First-principles data

With DFT-PBEsol, we obtain for rock-salt ZrN (Fm$\bar{3}$m) a K$_0$ of 270 GPa. In experiments on it, the bulk modulus is 216 GPa (single crystal, from measured single-crystal elastic constants).
Calculations on PdFe (Pm-3m) (on the lattice of CoFe) with EAM (force field) yield a K$_0$ of 364 GPa.
With PET-OMat-S (machine-learned potential), we obtain for ZrNiSi2 (P4mm) a K$_0$ of 115 GPa.
With DFT (LDA), we obtain for YPb$_3$ (Pm$\bar{3}$m) a K$_0$ of 62 GPa.
With MACE-MPA-0 (machine-learned potential), we obtain for Ti$_8$Al$_2$C$_3$N$_3$ (P$\bar{3}$m1) a K$_0$ of 189 GPa.
Calculations on K2HgZnAs2 (P-6m2) with PET-OMat-S (machine-learned potential) yield a K$_0$ of 28 GPa.
Calculations on SnSi3O8 (Immm) with r2SCAN+D3(BJ)-ATM yield a K$_0$ of 277 GPa.
With BLYP, we obtain for NaZnP (P6$_3$mc) a K$_0$ of 32 GPa.
With SevenNet-l3i5 (machine-learned potential), we obtain for Pb$_4$SnSe$_5$ (I4/mmm) a K$_0$ of 46 GPa.
Calculations on CuAu-I ordered In$_{0.5}$Ga$_{0.5}$As with PET-OMAD-S+D3(BJ) (machine-learned potential) yield a K$_0$ of 63 GPa.
With PBE+D3(BJ), we obtain for InGaTe2 (R3m) a K$_0$ of 25 GPa.
Calculations on ordered Si$_{0.75}$Ge$_{0.25}$ (P$\bar{4}$m2) with MACE-MPA-0 (machine-learned potential) yield a K$_0$ of 80 GPa.
With MACE-MPA-0+D3(BJ) (machine-learned potential), we obtain for Ga4Te2SeS (Pm) a K$_0$ of 35 GPa.
Calculations on SnSi$_{13}$ (R3) (lattice fixed to that of GeSi$_{13}$) with DFT-PBEsol yield a K$_0$ of 101 GPa.
With DFT-PBE, we obtain for InPt$_2$ (Fd$\bar{3}$m) a K$_0$ of 149 GPa.
With DFT-r2SCAN, we obtain for wurtzite ZnTe (P6$_3$mc) a K$_0$ of 50 GPa. In experiments on ZnTe (F-43m), the bulk modulus is 51 GPa.
Calculations on fcc Ti with DFT-PBEsol yield a K$_0$ of 116 GPa. Experiment gives Ti (P63/mmc) a bulk modulus of 107.7 GPa (293 K).
With EAM (force field), we obtain for Fe$_2$CoPt$_5$ (P4/mmm) a K$_0$ of 250 GPa.
With PET-OMat-S (machine-learned potential), we obtain for ordered Cs$_{0.5}$Rb$_{0.5}$Br$_4$ (Pc) a K$_0$ of 4 GPa.
Calculations on Ti$_2$MoN$_3$ (P$\bar{3}$m1) with PET-OMAD-S (machine-learned potential) yield a K$_0$ of 285 GPa.
Calculations on SnSi$_5$C$_6$ (R3) with GFN1-xTB (tight binding) yield a K$_0$ of 192 GPa.
With MEAM (force field), we obtain for MnCoFe$_6$ (R$\bar{3}$m) a K$_0$ of 173 GPa.
Calculations on NbP (P6$_3$/mmc) with PET-OMAD-S (machine-learned potential) yield a K$_0$ of 179 GPa. Experiment gives NbP (I41md) a bulk modulus of 207 GPa (synchrotron XRD in a diamond anvil cell).
With MACE-MPA-0 (machine-learned potential), we obtain for PtNi$_7$Si$_8$ (Cm) a K$_0$ of 165 GPa.
Calculations on PtAgCu2 (R-3m) with EAM (force field) yield a K$_0$ of 138 GPa.
Calculations on HgZn$_5$S$_6$ (P3m1) with Stillinger-Weber (force field) yield a K$_0$ of 78 GPa.
With PET-OMat-S (machine-learned potential), we obtain for Fe$_6$PdSn$_4$ (R$\bar{3}$m) a K$_0$ of 95 GPa.
Calculations on Mg$_4$Zn$_3$O$_7$ (R$\bar{3}$m) with SevenNet-0 (machine-learned potential) yield a K$_0$ of 152 GPa.
With DFT-PBEsol, we obtain for ordered In$_{0.5}$Al$_{1.5}$O$_3$ (R3) a K$_0$ of 214 GPa.
With DFT-PBE, we obtain for 3C-SiC a K$_0$ of 214 GPa. When it is measured, the bulk modulus is 224 GPa (β (cubic)).
With DFT-PBEsol, we obtain for ScCu$_2$GaO$_4$ (P$\bar{3}$m1) a K$_0$ of 154 GPa.
With MACE-MPA-0 (machine-learned potential), we obtain for La$_2$Au$_4$AgPb (R$\bar{3}$m) a K$_0$ of 67 GPa.